1. trigonal GeSi10C (space group P3m1), under biaxial strain of +1.5% in the (11-20) plane: SG4 V/N 19 Å³/atom
2. trigonal Sc6O (space group P-31m), 2 GPa: DFT (LDA) V/N 19 Å³/atom
3. tetragonal Cu2MnSnS4 (copper manganese tin sulfide) (space group I-4): CHGNet 0.3.0 (machine-learned potential) (remark: not the ground state) V/N 21 Å³/atom
4. hexagonal ZnHf5 (space group P-62m): DFT (PBEsol) V/N 20 Å³/atom
5. NiAlGe (space group F-43m), +2.4% uniaxial strain along [110]: SevenNet-l3i5 (machine-learned potential) V/N 15 Å³/atom
6. double perovskite strontium aluminum niobate, ε_[110] = +0.8%, uniaxial: DFT (PBEsol) V/N 12 Å³/atom
7. monoclinic Ga3AlLa4 (space group Cm), under biaxial strain of +2% in the (001) plane: hybrid DFT (HSE06) V/N 29 Å³/atom
8. SrYAgSSe2 (space group Cmcm): PET-MAD-S 1.6+D3(BJ) (machine-learned potential) V/N 24 Å³/atom
9. D022 vanadium trialuminide (space group I4/mmm): r2SCAN+rVV10 V/N 14 Å³/atom
10. monoclinic Ge2P3N (space group P21): DFT (PBEsol) V/N 16 Å³/atom
11. KVCl3 (space group P63/mmc): DFT (r2SCAN) (remark: not the ground state) V/N 26 Å³/atom
12. hexagonal AgRbS (space group P-6m2): MS2 V/N 27 Å³/atom
13. tetragonal SnLi2GeS4 (space group I-42m): DFT (r2SCAN) V/N 20 Å³/atom
14. cubic GaRhRuHf (space group F-43m), under biaxial strain of +1.5% in the (001) plane: rev-vdW-DF2 V/N 15 Å³/atom
15. RbKBr2F2 (space group Cmcm): DFT (r2SCAN) V/N 25 Å³/atom
16. hexagonal ZnRbP (space group P-6m2): MACE-MPA-0+D3(BJ) (machine-learned potential) V/N 26 Å³/atom
17. tetragonal MgNaAsO4 (space group I-4): DFT (LDA) V/N 15 Å³/atom
18. monoclinic Ag3CuNi (space group Cm), 4 GPa: EAM (force field) V/N 15 Å³/atom
19. cubic AgAuZrMg (space group F-43m): PET-OMAD-S (machine-learned potential) V/N 18 Å³/atom
20. gamma′-trinickel aluminide: MACE-MPA-0 (machine-learned potential) V/N 11 Å³/atom
21. hexagonal GaCd (space group P-6m2): WC V/N 20 Å³/atom
22. Ba (space group Im-3m), -1.5% biaxial strain in the (001) plane: PET-OMat-S (machine-learned potential) V/N 65 Å³/atom [measured: unstrained Ba (Im-3m): volume = 63.44 Å³/atom (300 K, diffraction)]
23. orthorhombic AlIn4PAs4 (space group Imm2): DFT (LDA) V/N 26 Å³/atom
24. HfSnS2 (space group R-3m): PET-OMat-S (machine-learned potential) V/N 24 Å³/atom
25. Pb6HfO8 (space group Fm-3m): OFR2 V/N 18 Å³/atom
26. stannite InCuZn2S4 (space group I-42m): DFT (r2SCAN) V/N 20 Å³/atom
27. Pd4Cu3 (space group R3): DFT (PBEsol) V/N 13 Å³/atom
28. tetragonal HgCd4Te5 (space group I-4m2): DFT (PBEsol) V/N 34 Å³/atom
29. orthorhombic MgCd2STe2 (space group Imm2): DFT (PBEsol) V/N 30 Å³/atom
30. In2Se (space group C2/m): PET-OMat-S (machine-learned potential) V/N 29 Å³/atom
31. rhombohedral BaHfF6 (barium hexafluorohafnate) (space group R-3m): DFT (r2SCAN) V/N 15 Å³/atom
32. monoclinic Rb5CsC2O6F2 (space group Pm): SevenNet-l3i5 (machine-learned potential) V/N 21 Å³/atom